First-principles data

1. Mn$_3$Co$_3$Ni$_2$ in Immm, orthorhombic: GGA-PBEsol lattice constant a 2.922 Å, lattice constant b 3.868 Å, lattice constant c 15.40 Å, density 8.758 g/cm³, mean distance to the nearest neighbour 2.399 Å, shortest distance from Mn to its first shell of neighbours 2.377 Å
2. Rh$_3$Zn$_2$Sb in P-3m1, trigonal: r²SCAN lattice constant a 4.347 Å, lattice constant c 5.329 Å, density 10.68 g/cm³, mean distance to the nearest neighbour 2.594 Å
3. B6PAs3Sb2 in P3m1: r²SCAN lattice constant a 3.474 Å, lattice constant c 17.03 Å, density 5.262 g/cm³, mean distance to the nearest neighbour 2.077 Å
4. Ag$_2$ZnSiO$_4$ in Pc, monoclinic, +0.8% isotropic strain within the (001) plane: r²SCAN lattice constant a 5.519 Å, lattice constant b 5.501 Å, lattice constant c 8.751 Å, density 5.919 g/cm³, mean distance to the nearest neighbour 1.849 Å, shortest distance from Si to its first shell of neighbours 1.634 Å; vs observed: Ag2ZnSiO4 (Pc): a = 5.42 Å (powder X-ray diffraction, on the paper's own axes)